Simulation summary

Zr3HfO8 (P-4m2), biaxially strained by -1% in the (001) plane by HSE06@PBE -> calculated minimum direct band gap 6.263 eV
In2AlGaO6 (R3), biaxially strained by -2% in the (0001) plane by AM05 -> calculated minimum direct band gap 2.312 eV
KNa2Cl3 (Immm), +1% uniaxial strain along [100] by HSEsol -> calculated minimum direct band gap 6.264 eV
Li2TaNbO6 (P4/m) by DFT-PBEsol -> calculated minimum direct band gap 2.340 eV
SnSi5Ge6 (Cm), +1% strain applied along the [010] axis by DFT-PBEsol -> calculated minimum direct band gap 0.384 eV
Sn2S3Se (P3m1) by DFT (LDA) -> calculated minimum direct band gap 0.878 eV
W3MoSe7Te (P3m1) by PBE0@PBE -> calculated minimum direct band gap 2.317 eV
ScInN2 (C2/m) by HSEsol -> calculated minimum direct band gap 2.537 eV
InCu7O4 (C2/m), -3% biaxial strain in the (001) plane by DFT (r2SCAN) -> calculated minimum direct band gap 0.419 eV
GeSi3 (R3m), +3% (0001) biaxial strain, out-of-plane dimension fixed by r2SCAN+rVV10 -> calculated minimum direct band gap 0.841 eV
Na6AsPS4Se4 (P1), biaxially strained by +1% in the (001) plane by DFT-PBEsol -> calculated minimum direct band gap 1.015 eV
InGa3O6 (Cm), biaxially strained by -3% in the (010) plane by B3LYP -> calculated minimum direct band gap 3.859 eV; vs experiment: In0.5Ga1.5O3 (alloy, monoclinic beta-Ga2O3 type (dominant), C2/m): band gap = 4.55 eV (film)
PbBr2, two-dimensional crystal by PBE0@PBE -> calculated minimum direct band gap 4.794 eV
GeSiO4 (F-43m) by hybrid DFT (HSE06) -> calculated minimum direct band gap 5.984 eV
Sn4Ge2HfSiO16 (Fmmm), +3.6% shear strain between [001] and [010] by DFT-PBE -> calculated minimum direct band gap 1.085 eV
GeSi2N4 (R3m), at 5 GPa by GFN1-xTB (tight binding) -> calculated minimum direct band gap 3.126 eV
pre-perovskite PbTiO3 (I4/m) by PBE0 -> calculated minimum direct band gap 4.372 eV
GaAs, -3% (001) biaxial strain, out-of-plane dimension fixed by PBE0@PBE -> calculated minimum direct band gap 1.904 eV; vs experiment: unstrained GaAs (F-43m): band gap = 1.4 eV (300 K)
AlN by GW (G₀W₀@PBE) -> calculated minimum direct band gap 5.775 eV; vs experiment: band gap = 6.05 eV (2H, direct)
cuprite (Cu2O), biaxially strained by +1.2% in the (110) plane by GW (G₀W₀@LDA) -> calculated minimum direct band gap 1.330 eV; vs experiment: unstrained Cu2O (cuprite, Pn-3m): band gap = 2.17 eV (single crystal, 1.2 K, optical absorption)
WMoS4 (P-6m2), +2.4% strain applied along the [11-20] axis by PBE0@PBE -> calculated minimum direct band gap 2.649 eV; vs experiment: unstrained Mo0.5W0.5S2 (alloy, 2H, P63/mmc): smallest direct gap = 1.94 eV (80 K, reflectance spectroscopy)
Pb2ZrHfO6 (P4mm) by hybrid DFT (HSE06) -> calculated minimum direct band gap 3.622 eV
In5ScN6 (P31m) by GLLB-SC -> calculated minimum direct band gap 1.694 eV
NaNbO3 (R3m), +1.2% biaxial strain in the (11-20) plane by HSE06@PBE -> calculated minimum direct band gap 5.201 eV; vs experiment: unstrained NaNbO3 (Pbcm): smallest direct gap = 4.45 eV (295 K, spectroscopic ellipsometry)